DFT results

formula	space group	case	functional	remark	result	experiment
fluorite-type SrCl2	Fm-3m	-	hybrid DFT (HSE06)	-	calculated bandgap energy 6.7 eV	band gap = 7.5 eV (Cl K and L2)
HgZn7S6Te2	#156	+3% biaxial strain in the (0001) plane, other dimensions held	hybrid DFT (HSE06)	-	calculated bandgap energy 0.9 eV	-
TiHf2CN2	#107	on the lattice of TiNb2CN2	HSE03	-	D(E) averaged from about 0.2 eV below to about 0.2 eV above EF 0.247 states/eV per atom	-
copper monosulfide	#186	+1.2% biaxial strain in the (0001) plane	r²SCAN+D3(BJ)-ATM	-	average volume per atom 17 A^3/atom	unstrained CuS (P63/mmc): volume = 17.04 Å³/atom (diffraction)
CsSnGaCl6	#149	-	DFT (PBEsol)	-	average volume per atom 34 A^3/atom	-
HfZrCN	Pmm2	-	DFT (PBEsol)	-	lowest optical-branch frequency at the BZ center (negative for an imaginary mode) 139.0 cm⁻¹; λ 0.742; mean free path le of conduction electrons at room temperature 4.447 nm	-
Ca2ScTaO6	#123	-	DFT (r2SCAN)	doubtful	harmonic mean of the directional hole effective masses 0.779 mₑ	-
W3Ga	#223	-	HSE12	-	calculated bandgap energy 0.0 eV	-
MgAgPdZn	F-43m	-	DFT (PBEsol)	-	C44 66.69 GPa; intraband plasma frequency ωp (isotropic average) 8.454 eV; orientationally averaged ρλ figure of merit 7.978 10⁻¹⁶ Ω m²; Poisson's ratio (Voigt–Reuss–Hill average) 0.382	-
Ti5VNiPd	#25	+4.5% biaxial strain in the (100) plane, other dimensions held	DFT (PBEsol)	-	D(E) averaged from about 0.2 eV below to about 0.2 eV above EF 1.263 states/eV per atom; mean in-plane stress (negative in compression) 13.21 GPa	-
Na2Pd3O4	#71	+1% uniaxial strain along [001]	DFT (r2SCAN)	without LO-TO splitting	maximum zone-center phonon frequency (no LO-TO splitting) 575 cm⁻¹	-
KAg2CuO2	#139	-	DFT (PBEsol)	without LO-TO splitting	maximum zone-center phonon frequency (no LO-TO splitting) 607 cm⁻¹	-
Hf3TiRh4As4	#215	-	DFT (r2SCAN)	-	average volume per atom 18 A^3/atom	-
Ca2AuO2Br	#166	-	BLYP	-	calculated bandgap energy 3.2 eV	-
copper indium sulfide	#12	-	DFT (PBEsol)	-	highest zone-center phonon frequency of the computed cell 430.3 cm⁻¹	-
AlScIn2N4	#8	-	DFT (r2SCAN)	-	calculated bandgap energy 2.1 eV	-
chalcopyrite zinc tin arsenide	-	-	M08-SO	-	calculated lowest direct band-gap energy E_dir 1.928 eV	band gap = 0.59 eV (single crystal)
Pt2InF8	#12	+2% biaxial strain in the (010) plane	DFT (r2SCAN)	-	length of lattice vector a 8.612 Å; b 6.914 Å; c-axis length 5.903 Å; calculated density 6.304 g/cm3; mean distance to the closest neighbouring atom 1.983 Å; shortest Pt–neighbor distance in the first coordination shell 1.932 Å	-
RaAuSeF	#129	-1% biaxial strain in the (110) plane	PET-MAD-S 1.6 (machine-learned potential)	-	energy relative to the unstrained structure 0.570 meV per atom; mean in-plane stress (negative in compression) -0.339 GPa	-
BiGaO3	#54	-0.75% biaxial strain in the (010) plane	DFT (PBEsol)	-	lowest optical-branch frequency at the BZ center (negative for an imaginary mode) 15.50 cm⁻¹; mean electronic dielectric constant ε∞ 5.351; long-wavelength refractive index n∞ averaged over polarisation directions 2.313	-
zinc sulphide	#186	+2% biaxial strain in the (0001) plane	r²SCAN+D3(BJ)	-	energy relative to the unstrained structure 7.728 meV per atom; mean in-plane stress (negative in compression) 3.134 GPa	-
strontium peroxide	#15	at 7.5 GPa	DFT (PBEsol)	-	lowest optical-branch frequency at the BZ center (negative for an imaginary mode) 59.29 cm⁻¹	-
Mo5Ir	Cmmm	-	DFT (r2SCAN)	-	lowest optical-branch frequency at the BZ center (negative for an imaginary mode) 99.73 cm⁻¹	-
K2TlBiI4Br2	#1	-	MACE-MPA-0+D3(BJ) (machine-learned potential)	-	E_form -1.3 eV atom⁻¹	-